Calculated properties

Q: What does PBEsol give for trigonal ordered Mg0.5Zn0.5Se in P3m1, no. 156?
A: The electron effective mass is 0.14 electron masses.

Q: What does LDA give for tetragonal zinc tantalate in P42/mnm, no. 136?
A: The electron effective mass is 0.90 electron masses.

Task: estimate the PBEsol result for a sheet of Zr3Cl4F2 (-0.75% uniaxial strain in its plane, at right angles to a shortest lattice vector) (remark: doubtful).
Answer: electron effective mass 1.10 electron masses

Q: What does r2SCAN give for monoclinic germanium(IV) oxide in C2/c, no. 15?
A: The electron effective mass is 0.45 electron masses.

Q: What does PBEsol give for monoclinic CdMnSe2 in Cm, no. 8?
A: The electron effective mass is 0.16 electron masses.

Q: What does LDA give for trigonal lithium metathioborate in P3m1, no. 156 (uniaxial strain ∥ [0001]: -1%) (remark: doubtful: the k-points may have missed a band edge, or a crossing of bands)?
A: The electron effective mass is 0.40 electron masses.

Q: What does PBEsol+D3(BJ) give for GaAlSb2 in P3m1?
A: The electron effective mass is 0.08 electron masses.

Q: What does PBE+D3(BJ) give for ice VIII (dihydrogen monoxide) in I41/amd, no. 141?
A: The electron effective mass is 0.45 electron masses.

Q: What does AM05 give for PbFCl-type BaFCl (uniaxial strain ∥ [110]: +0.5%)?
A: The electron effective mass is 0.56 electron masses.

Task: estimate the r2SCAN result for HfZrO4 in Pc (-2.4% biaxial strain in the (001) plane, other dimensions held) (remark: doubtful).
Answer: electron effective mass 1.72 electron masses

Task: estimate the PBE+D3(BJ) result for InAl3N4 in Cm (+1% uniaxial strain along [001], other dimensions held).
Answer: electron effective mass 0.24 electron masses

Q: What does r2SCAN+D4 give for Mg2ZnO3 in P-3m1 (+0.8% uniaxial strain along [0001])?
A: The electron effective mass is 0.34 electron masses.

Q: What does PBEsol+D3 give for wurtzite zinc monosulfide (biaxial ε_∥ = -0.75%, (10-10) plane)?
A: The electron effective mass is 0.18 electron masses.
In the lab, unstrained ZnS (P63mc) shows an electron mass of 0.28 m_e (experimental value quoted from Madelung's 1992 compilation).

Task: estimate the PBE result for monoclinic MgZn2O3 in Cm, no. 8 (biaxial ε_∥ = -2%, (001) plane).
Answer: electron effective mass 0.22 electron masses

Task: estimate the LDA result for rhombohedral manganese monoselenide in R-3m, no. 166 (biaxial ε_∥ = +2%, (11-20) plane) (remark: doubtful: the gap is so narrow that the bands may be inverted).
Answer: electron effective mass 1.08 electron masses

Q: What does GLLB-SC give for Cs2PtC2 in P-3m1 (-1.5% biaxial strain in the (10-10) plane)?
A: The electron effective mass is 0.37 electron masses.